Computed values

According to HSE06@PBE, the (010) surface of Mg2CdHgTe4 in Cm (7.0 Å film) has a computed band gap of 2.31 eV.
At the PBE+D3(BJ) level, an isolated sheet of ordered WS1.5Se0.5 in #6 (1L nanosheet) (remark: doubtful) shows an ionization potential of 5.68 eV.
According to GFN1-xTB (tight binding), ordered AgBr0.5I0.5 in #99 has a computed band gap of 2.44 eV.
At the DFT (PBE) level, the (0001) facet of C40 TaSi2 in #180 (d_slab = 8.7 Å) shows a work function of 4.36 eV. Experimentally, TaSi2 (P6422) has a work function of 4.75 eV.
At the MACE-MPA-0 (machine-learned potential) level, CaCdZn2O4 in Amm2 shows a shear modulus (Hill average) of 20.40 GPa, a Young's modulus (Hill average) of 57.02 GPa, a highest zone-centre vibration of the computed cell of 531.7 cm⁻¹, an energy of mixing from CdZnO2 and CaZnO2 in the Cmmm structure of -0.174 meV/atom, a Poisson's ratio (Hill average) of 0.397 and a longitudinal speed of sound in a polycrystal of 5.066 km/s.
According to DFT (PBEsol), GaB3As4 in #215 has a hole mass (harmonic mean over directions) of 0.202 m_e.
According to DFT (PBE), the (100) facet of ScAu2 in #139 (d_slab = 7.0 Å) (remark: doubtful: it includes the strain energy of another functional's geometry) has a surface energy of 1.75 J/m².
According to DFT (PBEsol), the (010) facet of ordered W0.5Mo0.5Si2 in #65 (d_slab = 7.9 Å) (remark: doubtful: it includes the strain energy of another functional's geometry) has a surface energy of 2.65 J/m².